| compound | symmetry | case | functional | remark | result | expt. |
|---|---|---|---|---|---|---|
| Ni$_{7}$FeB$_{4}$ | Cmm2, orthorhombic | - | optB86b-vdW | - | calculated band gap 0.00 eV | - |
| indium oxide | C2/m, monoclinic | biaxial ε$_{∥}$ = +1.5%, (001) plane | GGA-PBEsol | - | volume 12.5 Å³ per atom | unstrained In2O3 (R-3c): volume 12.61 Å³/atom (diffraction) |
| ZnCu$_{2}$Sc | Pm-3m, cubic | - | GGA-PBEsol | - | volume 14.4 Å³ per atom | - |
| TaSrH$_{7}$ | P2$_{1}$/m, monoclinic | at 9 GPa | HSE | - | calculated band gap 1.96 eV | - |
| niobium | Pm-3n, cubic | - | GGA-PBEsol | - | volume 17.9 Å³ per atom | Nb (Im-3m): volume 18.07 Å³/atom (diffraction) |
| CdKCl$_{2}$Br | P4/mmm, tetragonal | - | PET-OMAD-S+D3(BJ) (machine-learned potential) | - | lowest optical phonon at the zone centre (negative if imaginary) -48.54 cm⁻¹ | - |
| AuCuAg$_{12}$ | Cmmm, orthorhombic | uniaxial strain ε = +1% along [100] | SevenNet-l3i5 (machine-learned potential) | - | volume 17.7 Å³ per atom | - |
| CaBa$_{2}$S$_{3}$ | P-3m1, trigonal | - | r²SCAN | - | lattice constant a 4.364 Å; lattice constant c 10.77 Å; density 3.842 g/cm³; mean distance to the nearest neighbour 3.062 Å | - |
| NbMoS4 | P2/m | - | SevenNet-0 (machine-learned potential) | doubtful: it includes the strain energy of another functional's geometry | energy of formation -0.89 eV per atom | - |
| δ-tungsten mononitride | - | [0001]–[1-100] shear strain: +2.25% | r²SCAN | - | mean distance to the nearest neighbour 2.167 Å; shortest distance from W to its first shell of neighbours 2.167 Å; longest distance from W to its first shell of neighbours 2.217 Å | - |
| W$_{2}$NbS$_{5}$Te | Cm, monoclinic | biaxial ε$_{∥}$ = -1.5%, (010) plane | M11-L | - | density of states within about 0.2 eV of the Fermi level 0.339 states/eV per atom | - |
| SnTi$_{2}$Pb$_{3}$O$_{9}$ | Cm, monoclinic | uniaxial strain ε = -4.5% along [001] | AM05 | - | hole mass (harmonic mean over directions) 0.610 m_e | - |
| Sn$_{2}$GeSiN$_{4}$ | I-42m, tetragonal | - | PET-OMat-S (machine-learned potential) | - | energy of formation 0.08 eV per atom | - |
| ScRhCoSi2 | C2 | - | SevenNet-0 (machine-learned potential) | - | volume 14.8 Å³ per atom | - |
| In$_{2}$Zr$_{3}$ | R-3m, rhombohedral | - | r²SCAN | - | energy of formation -0.29 eV per atom | - |
| 6R-tantalum diselenide | R3m, rhombohedral | - | r2SCAN+D3(BJ) | - | volume 21.9 Å³ per atom | TaSe2 (P63/mmc): volume 21.58 Å³/atom (diffraction) |